DFT results

optB88-vdW gives Au$_2$InBi$_3$ in P4/mmm a volume of 27.3 Å³/atom.
PBEsol predicts that CrTlF$_6$ in R$\bar{3}$ has a volume of 15.9 Å³/atom.
r2SCAN predicts that Ta$_4$Au in Fmmm (+1.6% biaxial strain in the (001) plane, other dimensions held) has a mean distance to the nearest neighbour of 2.844 Å, a shortest distance from Au to its first shell of neighbours of 2.877 Å and a longest distance from Au to its first shell of neighbours of 3.501 Å.
rVV10 gives CO2 in P42/mnm (at 0.5 GPa) a lowest optical phonon at the zone centre (negative if imaginary) of 109.7 cm⁻¹.
PET-MAD-S 1.6+D3(BJ) (machine-learned potential) predicts that Ga$_4$Al$_4$TeSe$_7$ in P3m1 has an elastic constant C44 of 8.26 GPa and a Poisson's ratio (Hill average) of 0.250.
MGGAC predicts that InSbS$_3$ in Cmc2$_1$ has a computed smallest direct gap of 1.786 eV.
EAM (force field) predicts that Ni5Cu in P-6m2 has a volume of 11.2 Å³/atom.
r2SCAN predicts that Rh$_3$PtCu$_4$ in P2/m has a formation energy of 0.00 eV/atom.
HSE06 predicts that SrSbVO$_5$ in P$\bar{1}$ (-1% biaxial strain in the (100) plane) has a lattice constant a of 5.890 Å, a lattice constant b of 7.019 Å, a lattice constant c of 7.243 Å, a density of 4.419 g/cm³, a mean distance to the nearest neighbour of 1.874 Å and a shortest distance from V to its first shell of neighbours of 1.656 Å.
rVV10 gives TiIr$_2$Al in Fm$\bar{3}$m a formation energy of -0.86 eV/atom.
PBEsol gives La3AsS3 in P21/m (-1.6% uniaxial strain along [001]) a volume of 27.8 Å³/atom.
CHGNet 0.3.0 (machine-learned potential) predicts that KMn$_3$O$_6$ in C2/m has a volume of 14.9 Å³/atom.
BEEF-vdW predicts that C$_{10}$H$_8$BCl$_2$N$_2$ in P$\bar{1}$ has a volume of 12.3 Å³/atom. Measurements on C10H8BCl2N2 (P-1) find a volume of 11.18 Å³/atom (100 K, diffraction).
MACE-MPA-0 (machine-learned potential) predicts that CaBiSe$_2$Br in C2/m has a bulk modulus of 21 GPa.
HSE06 gives SSe$_{2}$Sn$_{2}$TeZn$_{2}$ in P3m1, trigonal (at p = 2 GPa) a computed band gap of 0.23 eV.
r2SCAN predicts that La2TiAlSe6 in Fm-3m has a formation energy of -1.42 eV/atom.
r2SCAN gives ScCo$_2$C in P6$_2$22 (-1.2% uniaxial strain along [1-100]) a lattice constant a of 4.669 Å, a lattice constant c of 7.073 Å, a density of 6.472 g/cm³, a mean distance to the nearest neighbour of 2.044 Å, a shortest distance from Sc to its first shell of neighbours of 2.612 Å and a longest distance from Sc to its first shell of neighbours of 2.866 Å.
LDA predicts that CF$_4$ in Fdd2 has a computed band gap of 9.05 eV.
MACE-MPA-0 (machine-learned potential) predicts that Rh$_5$Pt$_3$ in I$\bar{4}$m2 has a lowest optical phonon at the zone centre (negative if imaginary) of 100.1 cm⁻¹.
HSE06 gives Co$_4$Si in I4/m (spins ferromagnetic) (remark: doubtful: it includes the strain energy of another functional's geometry) a formation energy of -0.29 eV/atom.
rev-vdW-DF2 gives HfPtSSe$_3$ in Cm a mean electron effective mass of 0.47 m_e.
PET-MAD-S 1.6 (machine-learned potential) predicts that TaMoO$_5$ in Pmma has a volume of 12.3 Å³/atom.
r2SCAN gives Ga$_5$N$_3$As$_2$ in I4/mmm a volume of 14.1 Å³/atom.
r²SCAN+D3(BJ) predicts that GaP in Pa$\bar{3}$ (on the lattice of GaAs) has a computed band gap of 0.27 eV. Experiment gives unstrained GaP (zinc blende, F-43m) a band gap of 2.34 eV (10 K).
DD-RSH-CAM gives SnH$_3$Cl in Cmc2$_1$ (at 1 GPa) a computed smallest direct gap of 7.105 eV.
PBEsol predicts that ErMg$_2$La in Fm$\bar{3}$m (remark: doubtful: the run may have ended in a false, metastable or unconverged electronic or spin state) has a density of 5.122 g/cm³, a mean distance to the nearest neighbour of 3.343 Å, a lattice constant a of 7.720 Å and a mean distance from the Er site to its 8 nearest neighbours of 3.343 Å.
RPA@PBEsol gives RuRhPtAl in F-43m (remark: doubtful: it includes the strain energy of another functional's geometry) a formation energy of -0.25 eV/atom.
ωB97X gives KYbBr3 in Pm-3m (+1.5% biaxial strain in the (111) plane) (remark: 4f levels left out) a computed band gap of 9.30 eV.
MEAM (force field) gives TiCo in Pm-3m (-2.4% uniaxial strain along [111]) an energy relative to the unstrained cell of 7.209 meV/atom and a uniaxial stress, positive in tension of -7.869 GPa.
r2SCAN predicts that In$_2$Al$_2$PAs$_3$ in P3m1 has a formation energy of -0.48 eV/atom.
PET-OMat-S (machine-learned potential) gives BaCdO$_2$ in P4/nmm (remark: without LO-TO splitting) a highest zone-center phonon frequency of 454 cm-1.
PBEsol predicts that Mn$_4$FeNi$_3$ in Pmmm (+2% uniaxial strain along [010]) has a longest distance from Ni to its first shell of neighbours of 2.859 Å and a mean transverse strain of -0.597 %.